Simulation summary

Within PET-OMat-S (machine-learned potential), the cadmium germanide Cd7Ge in P4/mmm is found to have a volume of 22.6 Å³ per atom. Within PET-OMat-S (machine-learned potential), LuSbAs in C2 is found to have a lowest optical phonon at the zone centre (negative if imaginary) of 24.09 cm⁻¹. Within HSE06@PBE, Zr3Ge3N8 in R3 is found to have a theoretical band gap of 3.34 eV. Within AM05, GaInB2N4 in P2/m (remark: doubtful: it includes the strain energy of another functional's geometry) is found to have an energy of formation of -0.28 eV per atom. the barium tantalum oxide BaTaO3 in Pm-3m (at the lattice parameters of BaPaO3) was studied in DFT-r2SCAN, where its density of states within about 0.2 eV of the Fermi level equals 0.361 states/eV per atom. Within DFT-PBEsol, a two-dimensional crystal of chromium selenide Cr3Se4 is found to have a work function of 5.12 eV. W2SSe3 in P3m1 (-0.5% uniaxial strain along [1-100]) was studied in PET-OMat-S+D3(BJ) (machine-learned potential), where its volume equals 19.3 Å³ per atom. Within GFN1-xTB (tight binding), the zirconium titanium oxide ZrTi3O8 in P1 (+1% biaxial strain parallel to (001)) (remark: doubtful: it relaxed to a cell whose proportions differ from the given one's by over 8%) is found to have a hole mass (harmonic mean over directions) of 1.627 m_e, an energy relative to the unstrained cell of -2.941 meV/atom and a mean in-plane stress, positive in tension of -1.743 GPa. Within PBE+D3(BJ), MgGeN2 in R3m (remark: doubtful: the gap is so narrow that the bands may be inverted) is found to have a mean electron mass of 0.11 electron masses. the titanium hafnium niobium carbide TiHf2NbC4 in C2/m (+1.6% biaxial strain parallel to (100)) was studied in DFT-r2SCAN, where its volume equals 11.9 Å³ per atom. the lead zirconium tin oxide Pb2ZrSnO6 in P4mm was studied in DFT-r2SCAN (remark: doubtful: it includes the strain energy of another functional's geometry), where its energy relative to the Pmm2 structure equals -5.80 meV/atom. Within rVV10, the tungsten molybdenum telluride WMo3Te8 in Pmm2 (+1% biaxial strain parallel to (010)) is found to have a lattice constant a of 3.634 Å, a lattice constant b of 14.15 Å, a lattice constant c of 6.296 Å, a density of 7.655 g/cm³, a mean distance to the nearest neighbour of 2.772 Å and a shortest distance from Mo to its first shell of neighbours of 2.772 Å. Within DFT-r2SCAN, AlSb in F-43m is found to have a density of 4.179 g/cm³, a mean distance to the nearest neighbour of 2.677 Å, a lattice constant a of 6.183 Å and a mean distance from the Sb site to its 4 nearest neighbours of 2.677 Å. Experiment gives AlSb (F-43m) a density of 4.26 g/cm³ (cubic, 298 K) and a = 6.136 Å (zincblende, 298 K). the palladium iridium platinum germanide Pd3IrPt2Ge3 in Pm (+3% biaxial strain parallel to (010)) was studied in DFT-r2SCAN, where its volume equals 15.5 Å³ per atom. zinc-blende ZnSe in F-43m (+1% (001) biaxial strain, out-of-plane dimension fixed) was studied in DFT-PBEsol (remark: doubtful), where its static permittivity equals 10.7. Experimentally, unstrained ZnSe (F-43m) has a static permittivity of 9.2 (300 K). the lutetium gallium aluminum oxide LuGa2AlO6 in R3 (at the lattice parameters of ScGa2AlO6) was studied in DFT-PBEsol, where its mean electron mass equals 0.34 electron masses. Within PET-OMAD-S (machine-learned potential), Cd3PSb in Pmm2 is found to have an energy of formation of 0.06 eV per atom. Within DFT-r2SCAN, the cesium thorium fluoride Cs2ThF6 in P-62m is found to have a density of 5.828 g/cm³, a mean distance to the nearest neighbour of 2.490 Å, a lattice constant a of 7.209 Å, a lattice constant c of 3.873 Å and a mean distance from the Cs site to its 9 nearest neighbours of 3.074 Å. the Fe-Mn-Ni compound Fe2MnNi in P2/m was studied in SevenNet-l3i5 (machine-learned potential), where its shear modulus (Hill average) equals 75.87 GPa, its Young's modulus (Hill average) equals 210.0 GPa, its Poisson's ratio (Hill average) equals 0.384, its longitudinal speed of sound in a polycrystal equals 6.952 km/s, its transverse speed of sound in a polycrystal equals 3.018 km/s and its elastic Debye temperature equals 453.2 K. Within DFT-PBEsol, the magnesium zinc aluminum selenide MgZnAl4Se8 in F-43m is found to have a static permittivity of 12.5. Within DFT (LDA), Cd8S7Se in P3m1 is found to have a hole mass (harmonic mean over directions) of 0.328 m_e. the palladium silicide PdSi in Pmmn was studied in PET-OMAD-S (machine-learned potential), where its energy of formation equals -0.53 eV per atom. Experiment gives PdSi (Pnma) a formation enthalpy of -57.8 kJ/mol. Within DFT-r2SCAN, famatinite-type Cu3AsSe4 (+1% biaxial strain parallel to (001)) is found to have a volume of 21.6 Å³ per atom. the Au-Ni-Sn compound AuNiSn2 in P-6m2 (-2.4% biaxial strain parallel to (0001)) was studied in DFT-PBE, where its density of states within about 0.2 eV of the Fermi level equals 0.392 states/eV per atom, its energy relative to the unstrained cell equals 10.70 meV/atom and its mean in-plane stress, positive in tension equals -3.493 GPa. the Ca-Mn-Bi compound CaMnBi2 in P4/nmm (-2% biaxial strain parallel to (110)) was studied in DFT-PBEsol, where its density of states within about 0.2 eV of the Fermi level equals 0.380 states/eV per atom, its largest spin moment on one atom equals 3.576 μB, its energy relative to the unstrained cell equals 7.278 meV/atom and its mean in-plane stress, positive in tension equals -2.082 GPa. When unstrained CaMnBi2 (P4/nmm) is measured, the ordered moment is 3.68 μB (single crystal, for Mn, 50 K, single-crystal neutron diffraction). SnGe3Te4 in Cm was studied in SCAN, where its hole mass (harmonic mean over directions) equals 0.073 m_e. Within SevenNet-l3i5 (machine-learned potential), the Hf-Zr-Al-Sn compound Hf3Zr3AlSn in R-3 is found to have a volume of 21.2 Å³ per atom. Within r2SCAN+D3(BJ)-ATM, SnPt3SSe7 in Pm (remark: doubtful: it relaxed to a cell whose proportions differ from the given one's by over 8%) is found to have a volume of 22.7 Å³ per atom. the Co-Au-Al compound CoAuAl3 in P3m1 was studied in DFT-r2SCAN, where its density of states within about 0.2 eV of the Fermi level equals 0.216 states/eV per atom. the strontium bismuth silicide SrBiSi2 in P4/mmm (pressure: 0.5 GPa) was studied in MS2 (remark: doubtful), where its mean Fermi velocity equals 5.579 10⁵ m/s. the iridium ruthenium germanide IrRuGe2 in Pmc21 was studied in DFT-PBE, where its density of states within about 0.2 eV of the Fermi level equals 0.436 states/eV per atom. Within r2SCAN+rVV10, GeSn2C2 in Imm2 (pressure: 1 GPa) is found to have a theoretical band gap of 0.00 eV.